Relaxed structures from a DFT study of Be on Ta's site in LiTaO3 (R3c)

They can include metastable forms and reference structures, such as a clean host or a free molecule. Learned potentials proposed many of the starting structures, and made any amorphous part.

A periodic cell (BeLi16O48Ta15, charge -3), relaxed in r2SCAN with forces of up to 0.25 eV/Å left:
80
Lattice="5.1374 -8.8982 0 -5.1374 -8.8982 0 -5.1374 -2.9661 -9.201" pbc="T T T"
Li -0.002 -11.861 -8.594
Ta -5.14 -14.832 -8.487
Ta -7.741 -10.361 -8.484
Ta -2.568 -10.42 -8.484
Ta -5.1 -5.911 -8.487
O -4.178 -19.385 -7.616
O -1.664 -11.721 -7.617
O -4.417 -4.485 -7.616
O -4.131 -16.144 -7.52
O -6.777 -15.039 -7.519
O -1.631 -15.041 -7.525
O -4.497 -13.3 -7.528
O -6.706 -11.69 -7.522
O -4.257 -10.567 -7.542
O -1.928 -8.857 -7.531
O -7.017 -8.82 -7.546
O -4.127 -7.304 -7.543
Li -5.134 -8.894 -6.915
Li -2.247 -13.279 -6.764
Li -0.101 -9.196 -6.768
Li -2.77 -4.215 -6.764
Ta -2.573 -16.318 -6.218
Ta -5.132 -11.873 -6.218
Ta -2.567 -7.413 -6.216
Be 0.002 -11.862 -5.353
O -3.538 -17.636 -5.221
O -3.174 -14.771 -5.248
O -6.167 -13.164 -5.247
O -0.976 -13.096 -5.151
O -3.508 -12.044 -5.218
O -5.791 -10.33 -5.233
O -3.563 -8.753 -5.23
O -0.93 -7.663 -5.244
O -6.05 -7.61 -5.228
O -3.223 -5.913 -5.223
O -0.574 -10.407 -5.142
O -3.583 -3.197 -5.146
Li -0.008 -14.75 -4.704
Li -2.493 -10.41 -4.694
Li -2.624 -1.529 -4.705
Li 0.002 -5.931 -4.515
Ta -2.494 -13.331 -3.923
Ta -0.019 -8.972 -3.923
Ta -5.14 -8.9 -3.911
Ta -2.62 -4.392 -3.921
O -4.208 -13.556 -2.989
O 0.645 -7.378 -2.99
O -1.567 -5.767 -2.99
O -1.637 -17.985 -2.921
O -1.563 -14.681 -2.916
O 0.919 -13.544 -2.896
O -1.911 -11.814 -2.901
O -4.15 -10.221 -2.922
O 1.003 -10.231 -2.895
O -1.656 -9.098 -2.915
O -4.478 -7.38 -2.927
O -1.906 -2.911 -2.918
Li -2.52 -7.379 -2.272
Li 2.517 -7.389 -2.264
Li 0.012 -3.018 -2.27
Li 0.002 -11.863 -2.215
Ta 0.006 -14.861 -1.591
Ta -2.59 -10.376 -1.594
Ta 2.588 -10.367 -1.591
Ta 0.001 -5.934 -1.647
O -3.563 -11.754 -0.682
O 1.883 -8.834 -0.681
O -0.991 -7.261 -0.695
O -3.453 -6.106 -0.678
O 1.645 -6.128 -0.694
O -0.654 -4.413 -0.696
O -1.009 -16.139 -0.627
O -0.632 -13.304 -0.625
O 1.57 -11.695 -0.622
O -0.931 -10.592 -0.619
O -3.191 -8.852 -0.627
O -0.931 -1.703 -0.622
Li -0.034 -8.865 -0.018
Li 2.562 -4.499 -0.016
Li -2.517 -4.429 -0.008

A periodic cell (BeLi16O48Ta15, charge -1), relaxed in r2SCAN with forces of up to 0.37 eV/Å left:
80
Lattice="5.1374 -8.8982 0 -5.1374 -8.8982 0 -5.1374 -2.9661 -9.201" pbc="T T T"
Li -2.631 -16.349 -9.162
Li -5.172 -11.882 -9.157
Li -2.558 -7.439 -9.172
Li -0.113 -11.893 -8.779
Ta -5.148 -14.837 -8.47
Ta -2.623 -10.349 -8.522
Ta -5.198 -6.078 -8.55
Ta -7.806 -10.432 -8.39
O -1.694 -11.674 -7.76
O -1.924 -8.813 -7.559
O -4.164 -16.155 -7.474
O -1.673 -15.068 -7.521
O -6.802 -15.014 -7.52
O -4.488 -13.291 -7.542
O -6.696 -11.726 -7.477
O -4.272 -10.557 -7.532
O -7.106 -8.879 -7.482
O -4.157 -7.315 -7.51
O -4.204 -19.622 -7.368
O -4.649 -4.555 -7.312
Li -2.246 -13.21 -6.867
Li -0.09 -9.066 -6.84
Li -5.173 -8.927 -6.846
Li -2.69 -4.392 -6.771
Ta -2.574 -16.309 -6.173
Ta -5.102 -11.887 -6.21
Ta -2.566 -7.425 -6.196
O -0.289 -13.062 -6.106
Be 0.428 -11.521 -5.909
O -3.364 -12.099 -5.274
O -3.125 -14.726 -5.198
O -6.046 -13.191 -5.177
O -0.5 -10.408 -5.172
O -5.714 -10.35 -5.208
O -3.539 -8.752 -5.199
O -0.928 -7.68 -5.235
O -6.036 -7.621 -5.232
O -3.154 -5.87 -5.239
O -3.343 -3.073 -5.161
O -3.525 -17.597 -5.144
Li -5.084 -5.818 -4.796
Li -2.429 -10.446 -4.726
Li -7.628 -10.34 -4.525
Li -0.133 -6.025 -4.527
Ta -0.019 -9.018 -3.933
Ta -5.116 -8.896 -3.882
Ta -2.594 -4.319 -3.926
Ta -2.769 -13.32 -3.794
O -1.544 -14.576 -3.033
O 0.6 -7.343 -2.959
O -1.629 -18.008 -2.925
O -4.32 -13.45 -2.852
O 0.921 -13.525 -2.944
O -1.938 -11.828 -2.93
O -4.151 -10.226 -2.881
O 1.014 -10.23 -2.872
O -1.66 -9.114 -2.891
O -4.47 -7.363 -2.921
O -1.585 -5.76 -2.928
O -1.893 -2.901 -2.848
Li -0.013 -11.865 -2.253
Li -2.586 -7.388 -2.305
Li 2.527 -7.403 -2.28
Li -0.071 -2.881 -2.213
Ta -0.005 -14.823 -1.626
Ta -2.584 -10.352 -1.577
Ta -0.109 -6.059 -1.601
Ta 2.559 -10.352 -1.542
O -1.092 -16.08 -0.73
O 1.833 -8.796 -0.717
O 1.584 -6.066 -0.705
O -0.627 -13.277 -0.64
O -3.596 -11.686 -0.551
O 1.568 -11.693 -0.589
O -0.945 -10.596 -0.613
O -1.063 -7.319 -0.597
O -3.555 -6.181 -0.561
O -0.735 -4.467 -0.583
O -0.926 -1.7 -0.58
O -3.251 -8.893 -0.548

A periodic cell (BeLi16O48Ta15, charge +1), relaxed in r2SCAN with forces of up to 0.39 eV/Å left:
80
Lattice="5.1374 -8.8982 0 -5.1374 -8.8982 0 -5.1374 -2.9661 -9.201" pbc="T T T"
Li -7.66 -16.308 -9.157
Li -5.127 -11.872 -9.134
Li -7.666 -7.424 -9.123
Ta -5.095 -14.839 -8.459
Ta -2.519 -10.427 -8.461
Ta -5.109 -5.894 -8.455
Ta -7.744 -10.387 -8.442
O -1.47 -11.734 -7.638
O -4.21 -19.542 -7.502
O -4.118 -16.16 -7.479
O -6.754 -15.071 -7.511
O -1.627 -15.039 -7.512
O -4.481 -13.318 -7.472
O -6.716 -11.716 -7.496
O -4.179 -10.628 -7.503
O -7.053 -8.856 -7.496
O -1.914 -8.87 -7.503
O -4.118 -7.246 -7.499
O -4.479 -4.373 -7.532
Be 0.01 -11.875 -7.056
Li -7.695 -13.412 -7.015
Li -5.119 -8.908 -6.869
Li -2.447 -13.283 -6.815
Li 0.02 -9.006 -6.816
Ta -2.529 -16.32 -6.181
Ta -5.152 -11.852 -6.179
Ta -2.56 -7.44 -6.204
O -0.113 -11.814 -5.327
O -3.569 -17.634 -5.204
O -3.098 -14.732 -5.215
O -6.241 -13.153 -5.217
O -1.007 -13.014 -5.213
O -0.774 -10.495 -5.168
O -5.777 -10.311 -5.226
O -3.562 -8.74 -5.217
O -0.918 -7.724 -5.209
O -6.037 -7.604 -5.194
O -3.187 -5.833 -5.249
O -3.561 -12.078 -5.141
Li -5.037 -14.878 -4.605
Li 0.03 -14.75 -4.576
Li -2.643 -10.413 -4.521
Li -2.464 -19.111 -4.426
Ta -5.1 -8.882 -3.873
Ta -2.63 -13.324 -3.81
Ta 0.037 -8.882 -3.831
Ta -2.466 -4.635 -3.795
O 0.934 -13.56 -2.987
O 1.028 -10.271 -2.96
O -1.983 -2.954 -3.011
O -1.623 -18.029 -2.919
O -1.544 -14.638 -2.928
O -4.267 -13.577 -2.9
O -1.913 -11.82 -2.88
O -4.107 -10.207 -2.904
O -1.61 -9.116 -2.889
O -4.459 -7.368 -2.902
O 0.688 -7.387 -2.889
O -1.548 -5.908 -2.86
Li -2.5 -16.313 -2.251
Li 0.023 -11.893 -2.313
Li -2.565 -7.502 -2.16
Li -0.01 -2.946 -2.239
Ta 0.019 -14.81 -1.585
Ta -2.529 -10.394 -1.555
Ta 2.556 -10.412 -1.585
Ta 0.05 -5.963 -1.462
O -1.005 -16.142 -0.672
O -0.906 -1.75 -0.683
O -0.613 -13.289 -0.624
O -3.549 -11.712 -0.598
O 1.586 -11.732 -0.608
O -0.903 -10.581 -0.573
O 1.933 -8.874 -0.634
O -3.191 -8.837 -0.633
O -0.967 -7.284 -0.569
O -3.475 -6.134 -0.604
O 1.702 -6.13 -0.591
O -0.637 -4.433 -0.595
Li -5.149 -8.908 -0.311

A periodic cell (BeLi16O48Ta15, charge +3), relaxed in r2SCAN with forces of up to 0.40 eV/Å left:
80
Lattice="5.1374 -8.8982 0 -5.1374 -8.8982 0 -5.1374 -2.9661 -9.201" pbc="T T T"
Li -2.596 -16.28 -9.143
Li -5.135 -11.86 -9.141
Li -2.576 -7.379 -9.143
Ta -5.165 -14.808 -8.472
Ta -7.78 -10.378 -8.459
Ta -5.136 -5.856 -8.454
Ta -2.555 -10.411 -8.45
O -4.292 -19.451 -7.556
O -4.134 -16.087 -7.477
O -6.78 -15.041 -7.476
O -1.64 -14.985 -7.47
O -4.546 -13.27 -7.492
Be -0.023 -11.816 -7.504
O -6.778 -11.685 -7.45
O -1.553 -11.696 -7.484
O -4.218 -10.588 -7.49
O -1.91 -8.867 -7.481
O -7.109 -8.834 -7.492
O -4.134 -7.192 -7.483
O -4.504 -4.312 -7.545
Li -5.093 -17.746 -6.963
Li -2.607 -13.291 -6.932
Li -5.154 -8.873 -6.929
Li -2.621 -4.472 -6.928
Ta -2.551 -16.293 -6.208
Ta -5.165 -11.822 -6.198
Ta -2.584 -7.457 -6.2
O -3.634 -17.605 -5.209
O -3.135 -14.701 -5.204
O -6.211 -13.142 -5.192
O -3.503 -12.077 -5.199
O -5.826 -10.317 -5.209
O -3.593 -8.747 -5.215
O -0.91 -7.72 -5.21
O -6.067 -7.59 -5.205
O -3.148 -5.9 -5.166
O 0.068 -11.983 -5.077
O 1.381 -12.042 -5.109
Li -5.138 -14.81 -4.961
O -0.526 -13.137 -5.006
Li 2.534 -10.289 -4.512
Li -4.989 -6.068 -4.469
Li -2.754 -10.38 -4.424
Ta -5.177 -8.889 -3.925
Ta -2.76 -13.331 -3.784
Ta 0.094 -8.675 -3.763
Ta -2.454 -4.606 -3.785
O -1.931 -11.773 -2.981
O 0.982 -10.194 -2.973
O -1.598 -9.136 -3
O -1.999 -2.926 -2.961
O -1.642 -17.992 -2.874
O -1.581 -14.578 -2.925
O 0.937 -13.555 -2.926
O -4.159 -10.162 -2.874
O -4.549 -7.378 -2.878
O -4.303 -13.479 -2.811
O 0.749 -7.263 -2.802
O -1.536 -5.872 -2.815
Li -2.481 -16.266 -2.204
Li -0.014 -11.836 -2.247
Li -2.61 -7.493 -2.25
Li -0.07 -2.881 -2.221
Ta -0.021 -14.779 -1.561
Ta -2.538 -10.389 -1.585
Ta 2.512 -10.388 -1.582
Ta -0.009 -5.898 -1.386
Li -5.133 -8.887 -1.078
O -1.036 -16.134 -0.653
O -3.172 -8.805 -0.684
O -0.945 -1.7 -0.664
O -0.674 -13.265 -0.601
O -3.568 -11.666 -0.602
O 1.537 -11.702 -0.613
O -0.912 -10.558 -0.61
O 1.912 -8.849 -0.598
O -3.512 -6.1 -0.602
O -0.984 -7.254 -0.525
O 1.657 -6.09 -0.527
O -0.688 -4.365 -0.537

A periodic cell (BeLi16O48Ta15, charge -2, atomic moments summing to 0.8 μB), relaxed in r2SCAN with forces of up to 0.19 eV/Å left:
80
Lattice="5.1374 -8.8982 0 -5.1374 -8.8982 0 -5.1374 -2.9661 -9.201" pbc="T T T"
Li -5.159 -11.817 -9.182
Li -2.542 -7.467 -9.173
Li 0.014 -11.842 -8.73
Ta -5.189 -6.082 -8.575
Ta -5.141 -14.819 -8.472
Ta -2.555 -10.436 -8.479
Ta -7.734 -10.349 -8.478
O -4.258 -4.5 -7.801
O -4.173 -19.399 -7.614
O -1.614 -11.731 -7.633
O -7.022 -8.78 -7.553
O -4.101 -16.115 -7.516
O -6.775 -15.054 -7.514
O -1.587 -14.973 -7.47
O -4.492 -13.295 -7.517
O -6.691 -11.668 -7.52
O -4.239 -10.579 -7.534
O -1.935 -8.86 -7.524
O -4.154 -7.321 -7.54
Li -5.14 -8.925 -6.879
Li -0.129 -9.246 -6.777
Li -2.286 -13.236 -6.747
Li -2.696 -4.224 -6.746
Ta -2.583 -16.324 -6.183
Ta -5.128 -11.867 -6.209
Ta -2.569 -7.418 -6.205
Be -0.005 -11.855 -5.312
O -3.54 -17.647 -5.206
O -3.182 -14.772 -5.222
O -6.174 -13.161 -5.25
O -3.5 -12.048 -5.213
O -5.783 -10.325 -5.226
O -3.564 -8.753 -5.22
O -0.931 -7.663 -5.231
O -6.058 -7.612 -5.214
O -3.234 -5.913 -5.233
O -3.594 -3.213 -5.171
O -0.975 -13.089 -5.137
O -0.588 -10.403 -5.129
Li -2.52 -10.407 -4.681
Li -2.606 -1.552 -4.66
Li -0.016 -14.767 -4.627
Li -0.019 -5.917 -4.553
Ta -2.5 -13.329 -3.91
Ta -0.019 -8.98 -3.928
Ta -5.139 -8.895 -3.891
Ta -2.629 -4.405 -3.923
O -4.21 -13.53 -2.961
O 0.661 -7.373 -2.987
O -1.563 -5.76 -2.987
O -1.641 -17.992 -2.914
O -1.563 -14.676 -2.91
O 0.909 -13.546 -2.902
O -1.932 -11.809 -2.864
O -4.15 -10.216 -2.902
O 0.991 -10.233 -2.893
O -1.655 -9.09 -2.902
O -4.484 -7.368 -2.929
O -1.932 -2.903 -2.936
Li -2.542 -7.354 -2.254
Li 2.55 -7.402 -2.25
Li -0.022 -2.993 -2.343
Li -0.002 -11.874 -2.182
Ta 0.039 -5.993 -1.691
Ta -0.002 -14.853 -1.584
Ta 2.576 -10.365 -1.585
Ta -2.569 -10.329 -1.585
O 1.882 -8.83 -0.678
O -0.98 -7.244 -0.69
O -3.458 -6.106 -0.677
O 1.648 -6.12 -0.683
O -0.67 -4.416 -0.694
O -1.008 -16.143 -0.629
O -0.628 -13.298 -0.616
O -3.56 -11.687 -0.577
O 1.558 -11.698 -0.625
O -0.928 -10.572 -0.603
O -3.19 -8.81 -0.639
O -0.946 -1.733 -0.621
Li 2.533 -13.363 -0.043

A periodic cell (BeLi16O48Ta15, atomic moments summing to 0.9 μB), relaxed in r2SCAN with forces of up to 0.25 eV/Å left:
80
Lattice="5.1374 -8.8982 0 -5.1374 -8.8982 0 -5.1374 -2.9661 -9.201" pbc="T T T"
Li -2.582 -7.461 -9.155
Li -7.696 -7.425 -9.188
Li -5.142 -11.915 -9.145
Li -0.013 -11.981 -8.936
Ta -5.169 -14.848 -8.495
Ta -5.107 -5.961 -8.504
Ta -7.816 -10.422 -8.403
Ta -2.554 -10.412 -8.449
O -4.394 -4.493 -7.716
O -4.282 -19.44 -7.454
O -4.129 -16.107 -7.494
O -6.806 -15.042 -7.534
O -1.637 -15.02 -7.522
O -4.531 -13.291 -7.532
O -4.214 -10.617 -7.493
O -7.084 -8.866 -7.503
O -1.928 -8.838 -7.535
O -4.135 -7.314 -7.522
O -6.76 -11.715 -7.431
O -1.527 -11.643 -7.426
Li -2.575 -13.312 -7.013
Li -5.139 -8.928 -6.887
Li -2.681 -4.468 -6.905
Li -5.138 -17.683 -6.819
Be -0.29 -11.161 -6.467
Ta -2.514 -16.304 -6.21
Ta -5.159 -11.889 -6.185
Ta -2.59 -7.426 -6.19
O 0.315 -12.436 -5.523
O -0.674 -10.163 -5.294
O -3.558 -17.535 -5.191
O -3.042 -14.669 -5.244
O -6.147 -13.194 -5.166
O -3.454 -12.106 -5.228
O -5.78 -10.349 -5.218
O -3.564 -8.745 -5.201
O -6.025 -7.629 -5.222
O -0.939 -7.55 -5.228
O -3.218 -5.86 -5.231
O -3.579 -3.174 -5.16
Li -2.518 -10.409 -4.629
Li 2.532 -10.289 -4.555
Li -5.044 -6.03 -4.47
Li 0.014 -6.011 -4.543
Ta -5.141 -8.935 -3.878
Ta -0.068 -8.947 -3.94
Ta -2.759 -13.343 -3.781
Ta -2.526 -4.572 -3.805
O -1.558 -14.616 -2.973
O -1.897 -11.821 -2.997
O -1.97 -2.952 -2.951
O -1.663 -18.021 -2.936
O 0.915 -13.593 -2.927
O -4.327 -13.545 -2.89
O -4.154 -10.248 -2.911
O 0.994 -10.216 -2.947
O -1.675 -9.112 -2.903
O -4.515 -7.381 -2.918
O 0.61 -7.339 -2.941
O -1.615 -5.886 -2.851
Li 0.003 -11.882 -2.323
Li 2.531 -7.429 -2.304
Li -2.622 -7.493 -2.193
Li -0.08 -2.972 -2.179
Ta -0.018 -14.864 -1.567
Ta -2.588 -10.4 -1.59
Ta 2.542 -10.397 -1.592
Ta -0.038 -6.075 -1.499
O -3.566 -11.795 -0.715
O -0.678 -4.48 -0.652
O -0.944 -1.752 -0.669
O -1.028 -16.173 -0.628
O -0.653 -13.325 -0.613
O 1.538 -11.718 -0.634
O -0.94 -10.608 -0.627
O -3.219 -8.881 -0.592
O 1.932 -8.886 -0.58
O -3.515 -6.174 -0.597
O 1.648 -6.174 -0.615
O -1.018 -7.339 -0.528

A periodic cell (BeLi16O48Ta15, charge +2, atomic moments summing to 0.9 μB), relaxed in r2SCAN with forces of up to 0.33 eV/Å left:
80
Lattice="5.1374 -8.8982 0 -5.1374 -8.8982 0 -5.1374 -2.9661 -9.201" pbc="T T T"
Li -5.115 -11.87 -9.134
Li -7.677 -7.424 -9.122
Li -2.534 -7.416 -9.147
Ta -5.107 -14.837 -8.46
Ta -2.507 -10.438 -8.454
Ta -5.104 -5.881 -8.453
Ta -7.755 -10.399 -8.446
O -1.501 -11.752 -7.57
O -4.223 -19.516 -7.481
O -4.111 -16.138 -7.462
O -6.743 -15.078 -7.48
O -1.613 -15.019 -7.479
O -4.497 -13.317 -7.461
O -6.728 -11.712 -7.468
O -4.174 -10.631 -7.49
O -7.068 -8.855 -7.484
O -1.895 -8.891 -7.467
O -4.108 -7.234 -7.481
O -4.446 -4.376 -7.517
Be 0.031 -11.882 -7.405
Li -7.693 -13.418 -6.974
Li -5.078 -17.829 -6.901
Li -2.532 -13.304 -6.892
Li -5.117 -8.909 -6.928
Ta -2.518 -16.322 -6.187
Ta -5.156 -11.841 -6.187
Ta -2.563 -7.452 -6.201
O -3.574 -17.626 -5.189
O -3.106 -14.728 -5.209
O -6.231 -13.162 -5.207
O -5.785 -10.313 -5.214
O -3.55 -8.757 -5.202
O -0.904 -7.719 -5.196
O -6.028 -7.593 -5.187
O -3.166 -5.845 -5.216
O -0.901 -12.979 -5.137
O -3.551 -12.099 -5.143
O -0.139 -11.838 -5.126
O -0.815 -10.668 -5.072
Li -5.091 -14.841 -4.956
Li -2.702 -10.439 -4.465
Li -5.077 -5.886 -4.545
Li -2.479 -19.119 -4.417
Ta -5.109 -8.88 -3.907
Ta -2.71 -13.357 -3.785
Ta 0.077 -8.789 -3.793
Ta -2.433 -4.656 -3.762
O 0.948 -13.57 -2.968
O 1.039 -10.243 -2.959
O -1.984 -2.951 -3
O -1.592 -18.023 -2.876
O -1.548 -14.621 -2.926
O -1.946 -11.827 -2.883
O -4.126 -10.176 -2.861
O -1.584 -9.138 -2.911
O -4.485 -7.392 -2.861
O -4.292 -13.541 -2.838
O 0.735 -7.361 -2.828
O -1.544 -5.917 -2.808
Li 0.019 -11.883 -2.283
Li -2.475 -16.301 -2.216
Li -2.564 -7.521 -2.178
Li -0.038 -2.92 -2.237
Ta 0.02 -14.795 -1.573
Ta -2.516 -10.413 -1.55
Ta 2.544 -10.416 -1.575
Ta 0.036 -5.952 -1.425
Li -5.124 -8.912 -1.025
O -1.003 -16.137 -0.658
O -0.907 -1.752 -0.675
O -0.628 -13.282 -0.609
O -3.539 -11.707 -0.581
O 1.58 -11.739 -0.602
O -0.884 -10.582 -0.575
O 1.943 -8.88 -0.61
O -3.174 -8.835 -0.642
O -3.485 -6.128 -0.584
O -0.965 -7.286 -0.533
O 1.693 -6.126 -0.548
O -0.644 -4.425 -0.546

A periodic cell (BeLi16O48Ta15, charge +3), relaxed in r2SCAN with forces of up to 0.39 eV/Å left:
80
Lattice="5.1374 -8.8982 0 -5.1374 -8.8982 0 -5.1374 -2.9661 -9.201" pbc="T T T"
Li -2.568 -16.291 -9.14
Li -5.12 -11.85 -9.135
Li -2.574 -7.395 -9.14
Ta -5.149 -14.814 -8.507
Ta -7.772 -10.389 -8.451
Ta -5.122 -5.852 -8.452
Ta -2.531 -10.424 -8.446
O -4.283 -19.451 -7.539
O -1.621 -14.989 -7.465
Be -0.011 -11.819 -7.484
O -1.54 -11.704 -7.467
O -4.205 -10.607 -7.485
O -1.899 -8.877 -7.475
O -7.103 -8.834 -7.485
O -4.109 -7.191 -7.479
O -4.488 -4.314 -7.534
O -4.136 -16.062 -7.432
O -6.73 -15.046 -7.431
O -4.546 -13.304 -7.449
O -6.771 -11.687 -7.434
Li -5.085 -17.747 -6.955
Li -5.138 -8.878 -6.96
Li -2.592 -13.3 -6.92
Li -2.609 -4.474 -6.917
Ta -2.519 -16.3 -6.198
Ta -5.152 -11.813 -6.185
Ta -2.58 -7.475 -6.195
Li -5.125 -14.827 -5.585
O -3.601 -17.596 -5.186
O -3.116 -14.696 -5.212
O -6.187 -13.161 -5.192
O -3.498 -12.076 -5.18
O -5.826 -10.321 -5.193
O -3.577 -8.768 -5.206
O -0.889 -7.733 -5.221
O -6.037 -7.586 -5.194
O 0.123 -11.977 -5.064
O -3.13 -5.921 -5.148
O -3.698 -3.154 -5.11
O -0.481 -13.122 -4.993
Li 2.533 -10.303 -4.515
Li -4.972 -6.061 -4.457
Li -2.726 -10.392 -4.419
Ta -5.16 -8.894 -3.919
Ta -2.776 -13.347 -3.773
Ta 0.114 -8.645 -3.756
Ta -2.406 -4.635 -3.78
O -1.927 -11.782 -2.975
O 0.997 -10.186 -2.972
O -1.576 -9.134 -2.989
O -1.983 -2.942 -2.953
O -1.622 -17.997 -2.861
O -1.569 -14.579 -2.924
O 0.963 -13.566 -2.926
O -4.143 -10.162 -2.862
O -4.536 -7.384 -2.867
O -4.29 -13.467 -2.76
O 0.779 -7.275 -2.751
O -1.541 -5.891 -2.76
Li 0.001 -11.841 -2.294
Li -2.459 -16.269 -2.198
Li -2.599 -7.504 -2.236
Li -0.058 -2.88 -2.209
Ta -0.005 -14.782 -1.565
Ta -2.523 -10.395 -1.589
Ta 2.526 -10.395 -1.589
Ta 0.005 -5.905 -1.371
Li -5.121 -8.892 -1.067
O -1.024 -16.139 -0.651
O -3.158 -8.808 -0.677
O -0.931 -1.707 -0.661
O -0.675 -13.272 -0.597
O -3.543 -11.662 -0.586
O 1.556 -11.718 -0.612
O -0.894 -10.55 -0.602
O 1.93 -8.869 -0.581
O -3.512 -6.102 -0.583
O -0.973 -7.255 -0.494
O 1.668 -6.099 -0.501
O -0.667 -4.37 -0.512

A periodic cell (BeLi16O48Ta15, charge +3), relaxed in r2SCAN with forces of up to 0.34 eV/Å left:
80
Lattice="5.1374 -8.8982 0 -5.1374 -8.8982 0 -5.1374 -2.9661 -9.201" pbc="T T T"
Li -2.578 -16.289 -9.134
Li -5.077 -11.863 -9.136
Li -2.56 -7.398 -9.111
Ta -5.139 -14.806 -8.509
Ta -7.717 -10.388 -8.473
Ta -5.127 -5.86 -8.458
Ta -2.483 -10.44 -8.395
O -4.254 -19.415 -7.561
O -4.449 -4.32 -7.648
O -4.125 -16.068 -7.45
O -4.178 -10.625 -7.459
O -7.075 -8.833 -7.483
O -4.107 -7.194 -7.473
O -6.724 -15.043 -7.434
O -1.618 -14.978 -7.448
O -4.539 -13.31 -7.435
O -6.783 -11.689 -7.407
O -1.475 -11.672 -7.394
O -1.905 -8.86 -7.433
Be 0.09 -11.841 -7.225
Li -5.076 -17.73 -6.967
Li -2.601 -4.504 -6.966
Li -2.549 -13.277 -6.901
Li -5.115 -8.88 -6.921
Ta -2.517 -16.307 -6.203
Ta -5.159 -11.812 -6.169
Ta -2.592 -7.443 -6.183
Li -5.12 -14.82 -5.612
O 0.762 -11.763 -5.537
O -3.63 -17.602 -5.208
O -3.158 -14.73 -5.193
O -6.19 -13.173 -5.179
O -0.93 -13.121 -5.162
O -5.814 -10.313 -5.183
O -3.583 -8.727 -5.184
O -0.912 -7.664 -5.184
O -6.056 -7.59 -5.176
O -3.193 -5.813 -5.188
O -3.531 -12.089 -5.137
O -0.098 -12.225 -4.654
Li 2.523 -10.299 -4.511
Li -5.053 -6.036 -4.456
Li -2.751 -10.385 -4.407
Ta -5.165 -8.884 -3.88
Ta -2.784 -13.394 -3.764
Ta 0.113 -8.638 -3.761
Ta -2.375 -4.672 -3.754
O 0.999 -10.183 -2.979
O -1.573 -9.169 -3.014
O -2.015 -2.942 -2.996
O -1.642 -17.993 -2.864
O -1.577 -14.609 -2.89
O 0.974 -13.575 -2.922
O -1.958 -11.823 -2.94
O -4.14 -10.165 -2.863
O -4.525 -7.367 -2.869
O -4.318 -13.493 -2.749
O 0.79 -7.299 -2.727
O -1.539 -5.932 -2.743
Li 0.013 -11.838 -2.306
Li -2.604 -7.55 -2.255
Li -0.065 -2.88 -2.23
Li 2.677 -7.399 -2.14
Ta -0.006 -14.785 -1.559
Ta -2.523 -10.421 -1.587
Ta 2.524 -10.397 -1.599
Ta 0.049 -5.906 -1.35
Li -5.102 -8.926 -0.791
O -3.128 -8.812 -0.68
O -0.936 -1.751 -0.691
O -1.002 -16.14 -0.609
O -0.669 -13.277 -0.59
O -3.542 -11.689 -0.601
O 1.552 -11.719 -0.623
O -0.885 -10.551 -0.604
O -3.505 -6.107 -0.569
O 1.973 -8.879 -0.547
O -0.942 -7.279 -0.488
O 1.687 -6.108 -0.466
O -0.68 -4.4 -0.501

A periodic cell (BeLi16O48Ta15, charge +1), relaxed in r2SCAN with forces of up to 0.43 eV/Å left:
80
Lattice="5.1374 -8.8982 0 -5.1374 -8.8982 0 -5.1374 -2.9661 -9.201" pbc="T T T"
Li -2.633 -16.359 -9.188
Li -5.168 -11.884 -9.112
Li -2.563 -7.424 -9.118
Li -0.041 -11.891 -9.031
Ta -5.153 -14.832 -8.486
Ta -2.566 -10.389 -8.466
Ta -5.184 -6.07 -8.535
Ta -7.805 -10.381 -8.391
O -4.297 -19.4 -7.485
O -4.091 -16.089 -7.489
O -6.778 -15.068 -7.503
O -4.517 -13.281 -7.529
O -6.705 -11.671 -7.466
O -1.52 -11.642 -7.492
O -4.205 -10.597 -7.486
O -7.089 -8.82 -7.501
O -1.912 -8.846 -7.54
O -4.149 -7.301 -7.499
O -4.312 -4.403 -7.451
O -1.58 -14.926 -7.404
Li -2.577 -13.25 -6.98
Li -5.124 -17.649 -6.864
Li -7.567 -13.353 -6.864
Li -5.162 -8.93 -6.855
Be -0.292 -11.166 -6.532
Ta -2.536 -16.292 -6.151
Ta -5.133 -11.873 -6.175
Ta -2.586 -7.468 -6.171
O 0.403 -12.756 -6.103
O -3.525 -3.378 -5.439
O -3.554 -17.565 -5.169
O -3.123 -14.714 -5.175
O -6.141 -13.199 -5.201
O -3.423 -12.121 -5.228
O -5.777 -10.357 -5.197
O -0.625 -10.325 -5.248
O -3.56 -8.797 -5.193
O -6.033 -7.643 -5.199
O -0.918 -7.634 -5.236
O -3.208 -5.97 -5.17
Li -2.513 -10.444 -4.612
Li -0.037 -6.024 -4.604
Li 2.572 -10.306 -4.513
Li -5.048 -6.088 -4.443
Ta -0.065 -9.014 -3.963
Ta -5.127 -8.941 -3.858
Ta -2.579 -4.532 -3.859
Ta -2.78 -13.335 -3.75
O -1.577 -14.613 -2.976
O 0.873 -13.568 -2.968
O -1.999 -2.927 -2.986
O -1.654 -18.036 -2.917
O -1.941 -11.834 -2.92
O -4.159 -10.259 -2.867
O 0.996 -10.224 -2.913
O -1.676 -9.121 -2.9
O -4.516 -7.375 -2.922
O 0.59 -7.358 -2.918
O -1.617 -5.806 -2.863
O -4.345 -13.478 -2.817
Li -0.013 -11.876 -2.302
Li 2.557 -7.439 -2.324
Li -2.62 -7.444 -2.207
Li -0.118 -2.906 -2.233
Ta -0.027 -14.84 -1.573
Ta -2.578 -10.353 -1.555
Ta 2.535 -10.385 -1.57
Ta -0.03 -6.093 -1.549
O -1.05 -16.159 -0.667
O -0.65 -13.307 -0.608
O 1.556 -11.731 -0.624
O -0.935 -10.588 -0.604
O 1.908 -8.872 -0.592
O -3.23 -8.845 -0.575
O -1.041 -7.299 -0.552
O -3.521 -6.155 -0.613
O 1.622 -6.134 -0.612
O -0.942 -1.734 -0.603
O -3.578 -11.66 -0.517
O -0.685 -4.456 -0.546
